LDA gives CuCo2GaO4 [C2/m] (+2.4% biaxial strain in the (100) plane) a longest Co bond length in the first coordination shell of 1.904 Å and a relative change in the (100) interplanar spacing of -1.571 %. LAK predicts that PtPdSi<sub>2</sub> [Pmn2<sub>1</sub>] (remark: doubtful: it includes the strain energy of another functional's geometry) has an E<sub>f</sub> of -0.44 eV atom⁻¹. LDA predicts that ZnSiBi2 [P3m1] has a density of states N(E) averaged over approximately E<sub>F</sub> ± 0.2 eV of 0.341 states/eV per atom and an average Fermi velocity of 4.084 10⁵ m/s. In experiments on BN (P63/mmc), the band gap is 6.0 eV (hexagonal, direct). r2SCAN+rVV10 gives h-BN [P63/mmc] a computed bandgap of 4.13 eV. r²SCAN predicts that ZrIr4Zn [F-43m] (at 6 GPa) has a density of states N(E) averaged over approximately E<sub>F</sub> ± 0.2 eV of 0.711 states/eV per atom. GGA-PBEsol gives Al2GaInN4 [Cm, no. 8] (-1% (001) biaxial strain) an a-axis length of 11.78 Å, a unit cell dimension b of 3.191 Å, a lattice constant c of 5.622 Å, a crystal density of 5.207 g/cm3, a mean nearest-neighbour (NN) spacing of 1.920 Å and a smallest first-neighbour distance of aluminum of 1.863 Å. GGA-PBEsol gives stannite CuZn<sub>2</sub>GaS<sub>4</sub> (remark: doubtful) a mean clamped-ion dielectric constant of 7.263 and a zero-frequency electronic refractive index (directional average) of 2.695. GFN1-xTB (tight binding) predicts that an isolated sheet of WMoS<sub>2</sub>Se<sub>2</sub> (biaxially strained in plane by +0.8%) has a strain-induced change in total energy of 1.412 meV/atom and a mean normal membrane stress (tension positive) of 0.891 N/m. GGA-PBEsol gives NaNbS2 [P63/mmc] a computed bandgap of 0.57 eV. r²SCAN gives GeGa<sub>2</sub>Se<sub>2</sub>Te<sub>2</sub> [I-4m2] a density of states N(E) averaged over approximately E<sub>F</sub> ± 0.2 eV of 0.362 states/eV per atom. GGA-PBEsol predicts that InGaP<sub>2</sub> [P3m1] has a crystal density of 4.511 g/cm3, a mean nearest-neighbour (NN) spacing of 2.405 Å, an a-axis length of 3.986 Å, a lattice constant c of 6.593 Å and an average nearest-neighbor distance at the 4-coordinate P site of 2.453 Å. Measurements on MgO (Fm-3m) find a bulk modulus of 163 GPa (300 K, adiabatic). PET-OMat-S (machine-learned potential) predicts that MgO has an incompressibility of 153 GPa. In the lab, AlSb (F-43m) shows a volume of 28.86 Å³/atom (diffraction). GGA-PBEsol predicts that AlSb has an average volume per atom of 29.1 Å^3/atom. PET-OMat-S (machine-learned potential) gives MnCoB<sub>2</sub> [P2<sub>1</sub>/m] an average volume per atom of 8.0 Å^3/atom. GGA-PBEsol gives TiBiFe2O6 [R3] (-1.5% uniaxial strain along [0001]) (remark: not the ground state) a density of states N(E) averaged over approximately E<sub>F</sub> ± 0.2 eV of 0.578 states/eV per atom, a spin polarisation near the Fermi level of -98.37 %, a largest on-site spin moment of 3.789 Bohr magnetons, a strain-induced change in total energy of 1.030 meV/atom and a uniaxial stress σ (positive in tension) of -1.790 GPa. GGA-PBE predicts that Rb<sub>2</sub>SnI<sub>6</sub> [Fm-3m] (biaxially strained by -2.4% in the (001) plane) has a crystal density of 4.258 g/cm3, a mean nearest-neighbour (NN) spacing of 3.169 Å, a smallest first-neighbour distance of iodine of 2.894 Å, a longest I bond length in the first coordination shell of 2.922 Å and a relative change in the (001) interplanar spacing of 2.676 %. rVV10 predicts that GeS [Pnma] (on the lattice of GeSe) has a mean nearest-neighbour (NN) spacing of 2.467 Å and an average nearest-neighbor distance at the 3-coordinate S site of 2.526 Å. GGA-PBE predicts that Co<sub>3</sub>Ni<sub>2</sub>Si<sub>10</sub> [Immm] (applied [001]–[100] shear of +3.6%) has a mean nearest-neighbour (NN) spacing of 2.315 Å, a smallest first-neighbour distance of cobalt of 2.308 Å and a longest Co bond length in the first coordination shell of 2.323 Å. GGA-PBE gives cubic SrHfO3 [Pm-3m] (remark: doubtful) a directionally averaged hole effective mass (harmonic mean) of 1.297 m_0. MACE-MPA-0 (machine-learned potential) gives Cs2RbF3 [I4/mmm] (+2.4% biaxial strain in the (110) plane) a strain-induced change in total energy of 4.033 meV/atom and an average of the two in-plane principal stresses (tension taken as positive) of 0.951 GPa. optB88-vdW gives IrRhCo<sub>2</sub> [Cm] a density of states N(E) averaged over approximately E<sub>F</sub> ± 0.2 eV of 1.460 states/eV per atom, an average Fermi velocity of 3.110 10⁵ m/s, a spin polarisation near the Fermi level of -4.07 % and a largest on-site spin moment of 1.050 Bohr magnetons. GGA-PBEsol gives Sr<sub>2</sub>ZrHfO<sub>6</sub> [Pmm2] an electron effective mass of 0.57 m_0. GGA-PBEsol predicts that CdZnTe<sub>2</sub> [P3m1] has a lowest optical phonon frequency at Γ (imaginary shown as negative) of 25.11 1/cm. PBE+D3(BJ) gives VW<sub>2</sub>MoSe<sub>8</sub> [P3m1] a crystal density of 8.062 g/cm3, a mean nearest-neighbour (NN) spacing of 2.519 Å, an a-axis length of 3.283 Å, a lattice constant c of 25.30 Å and an average nearest-neighbor distance at the 6-coordinate V site of 2.478 Å.